{"compound": "TaWMo3P5", "space_group": "No. 156", "system": "-1.6% biaxial strain in the (10-10) plane", "method": "optB88-vdW", "density of states within about 0.2 eV of the Fermi energy [states/eV per atom]": 0.397}
{"compound": "Cd2SeTe", "space_group": "No. 160", "system": "-1.5% biaxial strain in the (0001) plane", "method": "r2SCAN+D4", "strain energy [meV atom⁻¹]": 3.592, "mean in-plane stress (negative in compression) [GPa]": -1.198}
{"compound": "rutile vanadium dioxide", "method": "LDA", "density [g/cc]": 4.933, "mean NN distance [Å]": 1.882, "unit-cell edge length a [Å]": 4.531, "c-axis lattice parameter [Å]": 2.720, "mean distance between the vanadium site and the 6 closest atoms [Å]": 1.889, "lab value": "density 4.65 g/cm³ (C4 (rutile type)), a = 4.54 Å (rutile, X-ray diffraction)"}
{"compound": "LiInOTe", "space_group": "No. 25", "system": "-2.25% biaxial strain in the (001) plane", "method": "PBE", "volume per atom [Å³/atom]": 22}
{"compound": "BaPbHf2O6", "space_group": "No. 123", "system": "-3% biaxial strain in the (001) plane, other dimensions held", "method": "LDA", "electron effective mass m* [m_e]": 0.75}
{"compound": "InGaN2", "space_group": "No. 8", "system": "-4.5% uniaxial strain along [001]", "method": "r2SCAN+D3(BJ)", "calculated direct gap E_g,dir [eV]": 0.848, "lab value": "In0.5Ga0.5N (alloy, wurtzite, P63mc): band gap 1.75 eV (film, 295 K, optical absorption)"}
{"compound": "NaLaSn2O6", "space_group": "No. 25", "method": "MACE-MPA-0 (machine-learned potential)", "frequency of the lowest Γ-point optical mode (negative values denote imaginary frequencies) [cm^-1]": 59.33}
{"compound": "InGa3Te2Se2", "space_group": "No. 156", "method": "PET-OMat-S+D3(BJ) (machine-learned potential)", "remark": "without LO-TO splitting", "highest Γ-point phonon frequency [cm^-1]": 278}
{"compound": "NbWMo2S8", "space_group": "No. 187", "system": "at 1 GPa", "method": "r2SCAN+rVV10+SOC", "density of states within about 0.4 eV of the Fermi energy [states/eV per atom]": 0.181}
{"compound": "Ti2V3Mo3", "space_group": "No. 25", "method": "PET-OMat-S (machine-learned potential)", "volume per atom [Å³/atom]": 15}
{"compound": "Ti4VCrC4", "space_group": "C2/m", "system": "-3.6% biaxial strain in the (001) plane, other dimensions held", "method": "LDA", "density of states within about 0.2 eV of the Fermi energy [states/eV per atom]": 0.442, "strain energy [meV atom⁻¹]": 49.28, "mean in-plane stress (negative in compression) [GPa]": -22.56}
{"compound": "CoRu", "space_group": "Pm-3m", "method": "WC", "calculated electronic band gap [eV]": 0.0}